Simulation summary

[MACE-MPA-0 (machine-learned potential)] Sc3Au2AlZn3 in Cm: shear modulus (VRH average) = 39.26 GPa, polycrystalline Young's modulus (Hill) = 101.7 GPa, maximum zone-centre phonon frequency ω_max of the modelled cell = 296.0 1/cm, Poisson's ratio (Voigt–Reuss–Hill average) = 0.295, polycrystalline longitudinal sound velocity = 4.212 km/s, S-wave velocity of the polycrystalline material = 2.270 km/s
[PBEsol] Ga4Ni6WMo in I4/mmm: average volume per atom = 12.1 Å³ per atom
[r2SCAN] Ti3TaC2N2 in R-3m, Nb substituting for Ta, 1 in 4: average DOS within approximately ±0.4 eV of the Fermi level = 0.363 states/eV per atom
[HISS] MgBa2F6, film with its surfaces parallel to the (100) planes, about 8 Å thick (on the ordered crystal's own axes), with H for the outermost F: calculated E_gap = 4.71 eV
[PBEsol] Hf3CaN4 in P63/mmc, Vac_Ca^{×}, 48-atom cell, from the pure elements: ΔEf = 2.40 eV
[LDA] Ga3AlN3As in Cm, Zn substituting for Al (site 1 of 2), 1 in 4 (remark: doubtful: it includes the strain energy of another functional's geometry): ΔE_sub = 1.64 eV
[r2SCAN+rVV10] NbTiCN in C2/m, W_Ti (next to 5 C and 1 N), 1 in 12 (remark: doubtful: it includes the strain energy of another functional's geometry): ΔE_sub = 2.70 eV
[PBEsol] Hg2MgTe3 in Cc, Br_Te (site 1 of 3), 1 in 18 (remark: doubtful): ΔE_sub = -0.09 eV
[r2SCAN+rVV10+SOC] WNb2S6 in C2/m (remark: doubtful): average DOS within approximately ±0.2 eV of the Fermi level = 0.293 states/eV per atom
[HSE06] Sn2HfSe6, Sc_Hf in a sheet, 1 in 4: calculated largest energy gap near the Fermi level = 1.050 eV, calculated occupied-unoccupied gap = 0.000 eV
[LDA] ordered NiGe0.5Si0.5 in P21/m (remark: doubtful: it includes the strain energy of another functional's geometry): E_form = -0.41 eV atom⁻¹
[AM05] AlCo2Ta in Fm-3m: average DOS within approximately ±0.4 eV of the Fermi level = 0.648 states/eV per atom, highest spin moment of any atom = 0.887 μ_B; vs measured: ordered moment 0.75 μB (for Co)